With PBEsol, we obtain for BaO6BrCl (Cc, monoclinic) (under biaxial strain of +0.8% in the (010) plane) a cell parameter a of 12.20 angstrom, a lattice parameter b of 7.971 angstrom, a c lattice constant of 8.474 angstrom, a volumetric mass density of 3.631 g/cc, a mean nearest-neighbor separation of 1.717 angstrom and a minimum first-shell coordination distance d_min of Ba of 2.743 angstrom. Calculations on layered LiTiO2 (uniaxial strain ε = +1.6% along [1-100]) with PBEsol yield a cell parameter a of 2.909 angstrom, a c lattice constant of 14.78 angstrom, a volumetric mass density of 4.032 g/cc, a mean nearest-neighbor separation of 2.055 angstrom, a minimum first-shell coordination distance d_min of O of 2.042 angstrom and a longest center-to-vertex distance in the O coordination polyhedron of 2.135 angstrom. Experiment gives unstrained LiTiO2 (Fm-3m) a density of 3.8 g/cm³ (powder, cubic, disordered Li and Ti). Calculations on Co3NiCu4 (C2, monoclinic) (under biaxial strain of -0.5% in the (100) plane) with PBEsol yield a cell parameter a of 4.985 angstrom, a lattice parameter b of 9.846 angstrom, a c lattice constant of 4.287 angstrom, a volumetric mass density of 9.437 g/cc, a mean nearest-neighbor separation of 2.443 angstrom and a minimum first-shell coordination distance d_min of Ni of 2.427 angstrom. Calculations on zincblende InN with PBEsol yield a cell parameter a of 4.989 angstrom, a volumetric mass density of 6.891 g/cc, a mean nearest-neighbor separation of 2.160 angstrom, a minimum first-shell coordination distance d_min of In of 2.160 angstrom and a longest center-to-vertex distance in the In coordination polyhedron of 2.160 angstrom. As measured, it has a = 4.98 Å (cubic, 300 K) and a density of 6.97 g/cm³ (cubic, X-ray). Calculations on Ge2C3 (R-3m, rhombohedral) (under 1.5 GPa pressure) with rVV10 yield a cell parameter a of 2.896 angstrom, a c lattice constant of 47.18 angstrom, a volumetric mass density of 5.272 g/cc, a mean nearest-neighbor separation of 1.788 angstrom, a minimum first-shell coordination distance d_min of Ge of 1.927 angstrom and a longest center-to-vertex distance in the Ge coordination polyhedron of 2.545 angstrom. Calculations on FeCo4Ni (P3m1) with PBEsol yield a cell parameter a of 2.465 angstrom, a c lattice constant of 12.06 angstrom, a volumetric mass density of 9.163 g/cc, a mean nearest-neighbor separation of 2.441 angstrom, a minimum first-shell coordination distance d_min of Co of 2.429 angstrom and a longest center-to-vertex distance in the Co coordination polyhedron of 2.514 angstrom. Calculations on YAl5N6 (P-3m1, trigonal) (under 8 GPa pressure) with r2SCAN yield a cell parameter a of 2.932 angstrom, a c lattice constant of 14.43 angstrom, a volumetric mass density of 4.757 g/cc, a mean nearest-neighbor separation of 2.055 angstrom, a minimum first-shell coordination distance d_min of N of 2.020 angstrom and a longest center-to-vertex distance in the N coordination polyhedron of 2.278 angstrom. With PBEsol, we obtain for NdNi3C (Pm-3m, cubic) a cell parameter a of 3.965 angstrom, a volumetric mass density of 8.853 g/cc, a mean nearest-neighbor separation of 2.147 angstrom, a minimum first-shell coordination distance d_min of Nd of 2.804 angstrom and a longest center-to-vertex distance in the Nd coordination polyhedron of 2.804 angstrom. With PBE+D3(BJ), we obtain for PtTe (R-3m, rhombohedral) (under biaxial strain of -2% in the (0001) plane) a cell parameter a of 3.886 angstrom, a c lattice constant of 20.20 angstrom, a volumetric mass density of 12.17 g/cc, a mean nearest-neighbor separation of 2.590 angstrom, a minimum first-shell coordination distance d_min of Te of 2.590 angstrom and a longest center-to-vertex distance in the Te coordination polyhedron of 2.590 angstrom. Measurements on unstrained PtTe (R-3m) find a = 3.963, c = 19.98 Å (diffraction). With rev-vdW-DF2, we obtain for CdSnO2 (Pm, monoclinic) a cell parameter a of 3.814 angstrom, a lattice parameter b of 3.659 angstrom, a c lattice constant of 5.297 angstrom, a volumetric mass density of 6.079 g/cc, a mean nearest-neighbor separation of 2.141 angstrom and a cell angle beta (conventional cell) of 103.5 degrees. Calculations on InAlGe (P63/mmc) (at 4 GPa) with PBEsol yield a cell parameter a of 4.608 angstrom, a c lattice constant of 6.286 angstrom, a volumetric mass density of 6.160 g/cc, a mean nearest-neighbor separation of 2.804 angstrom, a minimum first-shell coordination distance d_min of Ge of 2.661 angstrom and a longest center-to-vertex distance in the Ge coordination polyhedron of 2.661 angstrom. Calculations on Co7PtPd6 (P4/mmm, tetragonal) with PBEsol yield a cell parameter a of 2.634 angstrom, a c lattice constant of 25.66 angstrom, a volumetric mass density of 11.62 g/cc, a mean nearest-neighbor separation of 2.612 angstrom, a minimum first-shell coordination distance d_min of Co of 2.608 angstrom and a longest center-to-vertex distance in the Co coordination polyhedron of 2.634 angstrom. Calculations on YSc2AlN4 (I4/mmm, tetragonal) with PBEsol yield a cell parameter a of 4.567 angstrom, a c lattice constant of 8.779 angstrom, a volumetric mass density of 4.750 g/cc, a mean nearest-neighbor separation of 2.142 angstrom, a minimum first-shell coordination distance d_min of Sc of 2.195 angstrom and a longest center-to-vertex distance in the Sc coordination polyhedron of 2.290 angstrom. With PBE, we obtain for HfZr2GeO8 (Pmm2, orthorhombic) a cell parameter a of 3.541 angstrom, a lattice parameter b of 3.560 angstrom, a c lattice constant of 10.75 angstrom, a volumetric mass density of 6.880 g/cc and a mean nearest-neighbor separation of 2.018 angstrom. With r2SCAN, we obtain for ordered ThPSe0.5S0.5 (P2_1/m, monoclinic) a cell parameter a of 8.132 angstrom, a lattice parameter b of 4.035 angstrom, a c lattice constant of 8.270 angstrom, a volumetric mass density of 7.797 g/cc, a mean nearest-neighbor separation of 2.859 angstrom and a cell angle beta (conventional cell) of 90.49 degrees. With PBE, we obtain for CrN (I4/mmm, tetragonal) (uniaxial strain ε = -2.4% along [110]) a cell parameter a of 2.904 angstrom, a c lattice constant of 4.131 angstrom, a volumetric mass density of 6.293 g/cc, a mean nearest-neighbor separation of 2.023 angstrom, a minimum first-shell coordination distance d_min of Cr of 2.023 angstrom and a longest center-to-vertex distance in the Cr coordination polyhedron of 2.084 angstrom. In the lab, unstrained CrN (fcc, Fm-3m) shows a density of 6.12 g/cm³. Calculations on TiMoCo (Ima2, orthorhombic) (under biaxial strain of -1.2% in the (100) plane) with PBEsol yield a cell parameter a of 4.846 angstrom, a lattice parameter b of 5.773 angstrom, a c lattice constant of 5.803 angstrom, a volumetric mass density of 8.296 g/cc, a mean nearest-neighbor separation of 2.467 angstrom and a minimum first-shell coordination distance d_min of Mo of 2.490 angstrom. With LDA, we obtain for GaP (R-3m, rhombohedral) (under 4 GPa pressure) a cell parameter a of 3.741 angstrom, a c lattice constant of 18.66 angstrom, a volumetric mass density of 4.435 g/cc, a mean nearest-neighbor separation of 2.245 angstrom, a minimum first-shell coordination distance d_min of Ga of 2.315 angstrom and a longest center-to-vertex distance in the Ga coordination polyhedron of 2.381 angstrom. In the lab, GaP (cubic -43m, F-43m) at ambient pressure shows a density of 4130 kg/m³. Calculations on NiCuAl2 (P4/mmm, tetragonal) with PBEsol yield a cell parameter a of 2.903 angstrom, a c lattice constant of 5.823 angstrom, a volumetric mass density of 5.962 g/cc and a mean nearest-neighbor separation of 2.499 angstrom. Calculations on PbMnI4 (R-3m, rhombohedral) (under biaxial strain of +0.5% in the (0001) plane) with PBE+D3(BJ) yield a cell parameter a of 4.283 angstrom, a c lattice constant of 41.68 angstrom, a volumetric mass density of 5.793 g/cc, a mean nearest-neighbor separation of 3.069 angstrom, a minimum first-shell coordination distance d_min of Pb of 3.207 angstrom and a longest center-to-vertex distance in the Pb coordination polyhedron of 3.207 angstrom. Calculations on ordered In0.5Al0.5Sb (P-4m2, tetragonal) with LDA yield a cell parameter a of 4.427 angstrom, a c lattice constant of 6.245 angstrom, a volumetric mass density of 5.227 g/cc, a mean nearest-neighbor separation of 2.682 angstrom, a minimum first-shell coordination distance d_min of Al of 2.654 angstrom and a longest center-to-vertex distance in the Al coordination polyhedron of 2.654 angstrom. With PBEsol, we obtain for PtCo2Si6 (Immm) a cell parameter a of 3.822 angstrom, a lattice parameter b of 5.608 angstrom, a c lattice constant of 11.45 angstrom, a volumetric mass density of 6.516 g/cc and a mean nearest-neighbor separation of 2.330 angstrom. Calculations on YSc2InN4 (Cm) (+0.5% uniaxial strain along [100]) with PBEsol yield a cell parameter a of 21.32 angstrom, a lattice parameter b of 3.280 angstrom, a c lattice constant of 5.686 angstrom, a volumetric mass density of 5.865 g/cc, a mean nearest-neighbor separation of 2.275 angstrom and a minimum first-shell coordination distance d_min of Sc of 2.216 angstrom. With PBEsol, we obtain for VNbO4 (Cmmm, orthorhombic) a cell parameter a of 6.568 angstrom, a lattice parameter b of 6.661 angstrom, a c lattice constant of 2.954 angstrom, a volumetric mass density of 5.341 g/cc and a mean nearest-neighbor separation of 1.972 angstrom. Calculations on Ge2InSbTe5 (P3m1, trigonal) with rev-vdW-DF2 yield a cell parameter a of 4.243 angstrom, a c lattice constant of 17.23 angstrom, a volumetric mass density of 6.307 g/cc, a mean nearest-neighbor separation of 2.933 angstrom, a minimum first-shell coordination distance d_min of In of 2.932 angstrom and a longest center-to-vertex distance in the In coordination polyhedron of 3.132 angstrom. When Ge2InSbTe5 (trigonal, P-3m1) is measured, the density is 6.4356 g/cm³ (X-ray density from lattice parameters). With r2SCAN, we obtain for WRu3O8 (Pmmm, orthorhombic) (under biaxial strain of -0.5% in the (001) plane) a cell parameter a of 3.054 angstrom, a lattice parameter b of 6.411 angstrom, a c lattice constant of 6.524 angstrom, a volumetric mass density of 7.995 g/cc, a mean nearest-neighbor separation of 1.949 angstrom and a minimum first-shell coordination distance d_min of Ru of 1.949 angstrom. With PBEsol, we obtain for Pb2SnTiO6 (I4mm, tetragonal) a cell parameter a of 5.657 angstrom, a c lattice constant of 8.084 angstrom, a volumetric mass density of 8.690 g/cc and a mean nearest-neighbor separation of 2.076 angstrom. With PBEsol, we obtain for Ag2PdO2 (Immm) a cell parameter a of 2.984 angstrom, a lattice parameter b of 4.505 angstrom, a c lattice constant of 9.911 angstrom, a volumetric mass density of 8.829 g/cc and a mean nearest-neighbor separation of 2.128 angstrom. Experimentally, it has a = 3.008, b = 4.555, c = 9.898 Å (diffraction, on the paper's own axes). With PBEsol, we obtain for Ca2NBr (R-3m) (+2.25% biaxial strain in the (0001) plane) a cell parameter a of 3.744 angstrom, a c lattice constant of 20.19 angstrom, a volumetric mass density of 3.537 g/cc, a mean nearest-neighbor separation of 2.618 angstrom, a minimum first-shell coordination distance d_min of Br of 3.065 angstrom and a longest center-to-vertex distance in the Br coordination polyhedron of 3.065 angstrom. Experimentally, unstrained Ca2NBr (R-3m) has a = 3.717, c = 21.558 Å. Calculations on ordered Cd0.125Zn0.875Te (R3m, rhombohedral) (under biaxial strain of -1% in the (0001) plane) with PBE yield a cell parameter a of 4.362 angstrom, a c lattice constant of 87.08 angstrom, a volumetric mass density of 5.522 g/cc, a mean nearest-neighbor separation of 2.680 angstrom, a minimum first-shell coordination distance d_min of Te of 2.667 angstrom and a longest center-to-vertex distance in the Te coordination polyhedron of 2.842 angstrom. Calculations on Co5AgCu2 (Pm, monoclinic) (under biaxial strain of +1.6% in the (100) plane) with PBE yield a cell parameter a of 5.100 angstrom, a lattice parameter b of 4.217 angstrom, a c lattice constant of 5.284 angstrom, a volumetric mass density of 8.955 g/cc, a mean nearest-neighbor separation of 2.490 angstrom and a minimum first-shell coordination distance d_min of Ag of 2.547 angstrom. With PBE+U, we obtain for Gd4Ir7Ga6 (Im-3m, cubic) a cell parameter a of 8.476 angstrom.